LiAg2PS4 [I-42m] by r²SCAN => volume 21.3 Å³ per atom
CmTiO3 [Pnma] by r²SCAN+U => volume 12.2 Å³ per atom
BiHf4P2Sb [P-6m2, no. 187] by r²SCAN => volume 20.9 Å³ per atom
La3Ni8Sr [R3m, no. 160] by r²SCAN => volume 16.3 Å³ per atom
ordered USe0.5S1.5 [R-3m, no. 166] by r²SCAN+rVV10 => volume 27.6 Å³ per atom
Br9K3Mo2 [P63/m, no. 176] by r²SCAN+U+rVV10 => volume 31.3 Å³ per atom; vs observed: volume = 30.41 Å³/atom (diffraction)
Ba2CuS5Ta [Cmc21, no. 36] by r²SCAN => volume 24.0 Å³ per atom
Gd2N3Y [P-3m1, no. 164] by r²SCAN => volume 15.2 Å³ per atom
BaMgPt2Zn [I-4m2, no. 119] by r²SCAN => volume 21.6 Å³ per atom
Rh2Sr3Zn9 [Immm, no. 71] by r²SCAN => volume 19.7 Å³ per atom
CaF6LiPd [P42nm, no. 102] by r²SCAN => volume 13.1 Å³ per atom
Fe2Ni3Pt [C2/m, no. 12] by r²SCAN => volume 11.9 Å³ per atom
Au3Mg5Sr [Cmcm, no. 63] by r²SCAN => volume 22.9 Å³ per atom
Ga2VZr [Pnma, no. 62] by r²SCAN => volume 16.8 Å³ per atom
ordered CaIn4.5Ga0.5 [P4/mmm, no. 123] by r²SCAN => volume 25.4 Å³ per atom
Cs3F7Si [P4/mbm, no. 127] by r²SCAN => volume 19.1 Å³ per atom; vs observed: volume = 19.35 Å³/atom (diffraction)
Ga2Ni3Pt3 [Pmmm, no. 47] by r²SCAN => volume 13.2 Å³ per atom
C36H12F4N4 [P-1, no. 2] by r²SCAN+rVV10 => volume 10.7 Å³ per atom
C14H15NO5 [P-1, no. 2] by r²SCAN+rVV10 => volume 8.8 Å³ per atom
ordered Ba0.5Sr0.5S [P4/nmm, no. 129] by r²SCAN+rVV10 => volume 30.1 Å³ per atom
Au7V [Fm-3m, no. 225] by r²SCAN => volume 17.4 Å³ per atom
europium thiosilicate [P21, no. 4] by r²SCAN => volume 23.8 Å³ per atom; vs observed: Eu2SiS4 (P21/m): volume = 23.93 Å³/atom (100 K, diffraction)
AsP2S3Th6 [C2/m, no. 12] by r²SCAN => volume 24.7 Å³ per atom
Fr2YInI6 [Fm-3m] by r²SCAN+rVV10 => volume 48.9 Å³ per atom